DFT results

Crystal & Symmetry & System & Functional & Remark & Result & measured \\
\hline
α-stannous selenide & - & freestanding sheet, 3 layers & rev-vdW-DF2 & - & VBM depth below vacuum 4.5 eV & SnSe (orthorhombic (GeS-type, Pnma)): ionisation energy = 4.92 eV ((100) face, XPS secondary cut-off) \\
ω-tungsten diboride & - & point defect $\mathrm{P_{B}}$ (site 1 of 3), 1 in 32 & DFT (PBE) & doubtful: it includes the strain energy of another functional's geometry & substitution energy E$_{sub}$ 1.6 eV & - \\
As1 K1 Mg1(11$\bar{2}$0) & P6$_{3}$mc & 4.5 Å film & revTPSS & - & conduction band minimum below the vacuum level 1.7 eV & - \\
Fe3RuZn2Ge2 & I4mm & - & DFT (PBEsol) & doubtful: it includes the strain energy of another functional's geometry & formation energy 0.0 eV per atom & - \\
Hf1 N2 Ta1(11$\bar{2}$0) & P$\bar{6}$m2 & 4.6 Å film & DFT (PBE) & - & work function Φ 3.9 eV & - \\
Hf1 S4 V1 & P2/m & - & PBE+D3(BJ) & - & average spacing between neighboring layers 5.583 Å & - \\
Co2 Ge1 Si1(100) & P2$_{1}$ & 9.0 Å film & DFT (PBE) & doubtful: it includes the strain energy of another functional's geometry & surface energy γ 1.4 J/m^2 & - \\
SiGe & P3m1 & P substituting for Si, 1 in 18 & DFT (PBEsol) & doubtful: it includes the strain energy of another functional's geometry & substitution energy E$_{sub}$ 0.2 eV & - \\